First-principles data

GGA-PBE gives ordered SnGe0.5Si1.5N4 (Pm, #6) a CBM effective mass of 0.31 m_e.
GGA-PBE gives Fe2PdPt (Cmcm, #63) a calculated density of 12.33 g/cm³ and an average nearest-neighbor distance of 2.681 Å.
PBE+U gives Sr3VRhO6 (R-3c) a volume of 13.7 Å³/atom.
r2SCAN+D3(BJ) gives ordered In0.25Ga0.75Se (P3m1, #156) (remark: doubtful: it includes the strain energy of another functional's geometry) a formation energy per atom of -0.66 eV atom⁻¹.
GGA-PBEsol gives Co2CuW (P3m1, #156) a volume of 12.3 Å³/atom.
r²SCAN gives CaNb2O6 (calcium metaniobate) (P42/mnm, #136) (-1.2% equibiaxial strain in (001)) an ε⊥ (normal to the (001) plane) of 0.766 %.
HSE06@PBE predicts that a 2D form of CaO4Sn3 (at the lattice parameters of PbSn3O4) has a calculated energy band gap of 2.53 eV.
BLYP predicts that KSrHfBiO6 (F-43m) (+1.5% biaxial strain in the (111) plane) (remark: doubtful) has a CBM effective mass of 0.36 m_e.
r2SCAN+rVV10 predicts that Hf2O8SiW (R3m, #160) (remark: doubtful: a missing or small moment may come from starting with too little spin, or none) has a near-Fermi-level density of states (DOS, window half-width ≈ 0.4 eV) of 0.374 states/eV per atom.
GFN1-xTB (tight binding) predicts that rock-salt TiN (Fm-3m) (-0.5% uniaxial strain along [001]) has a volume of 9.2 Å³/atom. When unstrained TiN (Fm-3m) is measured, the volume is 9.51 Å³/atom (diffraction).
optB88-vdW predicts that ordered Hf0.5Ti0.5O2 (Pmn21, #31) (at 5 GPa) has a calculated energy band gap of 2.09 eV. Experiment gives Hf0.5Ti0.5O2 (orthorhombic, Pbcn) an optical gap of 3.42 eV (nanostructure, nanocrystalline sputtered film, allowed indirect transition, optical transmission).
GGA-PBEsol gives VMoN2 (P-6m2) (+1% biaxial strain in the (0001) plane) a near-Fermi-level density of states (DOS, window half-width ≈ 0.2 eV) of 0.545 states/eV per atom, a total energy per atom referenced to zero strain of 3.946 meV atom⁻¹ and a mean in-plane stress (negative in compression) of 6.816 GPa.